Benchmark for CH4N4O2 (Fdd2)

Volume
- measured: 8.92 Å³/atom (diffraction)
- calculated, r²SCAN+rVV10: 8.35 Å³/atom